First-principles data

compound, space group, system, functional, result, experimental value
Ir6Bi5S2, R-3m, -, r2SCAN, formation energy 0.1 eV/atom, -
BeAs2, C2/c, -, HSE06, theoretical band gap 1.0 eV, -
CaO, P63/mmc, -, HSE06, theoretical least direct gap 5.69 eV; density 3.36 g/cm³; energy above competing phases 44 meV/atom, "CaO (Fm-3m): smallest direct gap = 7.08 eV (assigned to Γ though others put the least direct gap at X, at an unstated temperature); CaO (halite, Fm-3m): density = 3.35 g/cm³ (calculated from molar volume)"
Th5SnSi2, I4/mcm, -, r2SCAN, density 9.90 g/cm³; cohesive energy 5.87 eV/atom; states at Fermi level 0.843 per eV per atom, -
LaSnS, P4/nmm, (112) surface, r2SCAN+rVV10, surface energy 0.9 J/m2, -
Zn3SiO5, P21, -, r2SCAN, volume 12 Å³/atom, -
CuSeF, P-1, (1-10) surface, r2SCAN, work function 5.4 eV, -
SrS2O6, R-3, -, r2SCAN, density 3.40 g/cm³; energy above competing phases 154 meV/atom; cohesive energy 4.57 eV/atom, -